Simulation summary

compound & space group & theory & remark & formation enthalpy [eV atom⁻¹] & measured \\
\hline
SnSiO$_{4}$ & C222$_{1}$, orthorhombic & GGA-PBEsol & - & -2.1 & - \\
HfZr2S6 & Immm & GGA-PBEsol & - & -1.3 & - \\
HfReS$_{2}$Se$_{2}$ & P$\bar{6}$m2, hexagonal & PBE+D3(BJ) & - & -0.7 & - \\
SnSi3O8 & Immm & r²SCAN & - & -2.5 & - \\
TiAl3 & C2/m & GGA-PBEsol & - & -0.2 & TiAl3 (γ, I4/mmm): formation enthalpy = -142.3 kJ/mol \\
ZrO$_{2}$ & Pnma, orthorhombic & r²SCAN & - & -3.6 & ZrO2 (P21/c): formation enthalpy = -1101 kJ/mol (at 298.15 K) \\
ZrTiSi2 & Pmmm & SCAN & doubtful: it includes the strain energy of another functional's geometry & -0.5 & - \\
PbZn$_{5}$Se$_{3}$Te$_{3}$ & P3m1, trigonal & r2SCAN+rVV10 & - & -0.6 & - \\
W$_{6}$CoPt & P4/mmm, tetragonal & r²SCAN & doubtful: it includes the strain energy of another functional's geometry & 0.2 & - \\
La$_{2}$CrO$_{6}$ & I$\bar{4}$2m, tetragonal & GGA-PBE & - & -2.8 & - \\
Cd2Hg2SeSTe2 & Pmm2, #25 & SevenNet-0 (machine-learned potential) & - & -0.3 & - \\
WSi & Cmmm & GGA-PBEsol & - & 0.1 & - \\
Ta2Se5 & Cmmm & r²SCAN & - & -0.5 & - \\
In7GaTeSe7 & P3m1 & r2SCAN+rVV10 & doubtful: it includes the strain energy of another functional's geometry & -0.6 & - \\
ZrTiC2 & Pmmn & PW91 & doubtful: it includes the strain energy of another functional's geometry & -0.9 & - \\
Ge$_{2}$ZrSnO$_{6}$ & R3m, rhombohedral & MACE-MPA-0+D3(BJ) (machine-learned potential) & - & -2.1 & - \\
rutile TiO$_{2}$ & - & r²SCAN & doubtful: it includes the strain energy of another functional's geometry & -3.4 & formation enthalpy = -218 kcal/mol (rutile, 298 K) \\
TiSiO$_{4}$ & F$\bar{4}$3m, cubic & SevenNet-0+D3(BJ) (machine-learned potential) & - & -2.9 & - \\
TaWS$_{4}$ & P$\bar{6}$m2, hexagonal & PBE+D3(BJ) & - & -1.0 & - \\
Ga2Al2SbPAs2 & Aem2 & TPSS & doubtful: it includes the strain energy of another functional's geometry & -0.3 & - \\
Sb$_{2}$S$_{3}$ & C2/m, monoclinic & PBE+D3(BJ) & - & -0.3 & Sb2S3 (Pnma): formation enthalpy = -35.7 kcal/mol, or -0.31 eV/atom (291 K) \\
half-Heusler VFeSb & - & SevenNet-l3i5 (machine-learned potential) & - & -0.2 & - \\
In$_{8}$P$_{7}$As & Cm, monoclinic & MACE-MPA-0+D3(BJ) (machine-learned potential) & - & -0.2 & - \\
Li$_{2}$SrMgP$_{2}$O$_{8}$ & P$\bar{3}$, trigonal & GGA-PBE & - & -2.7 & - \\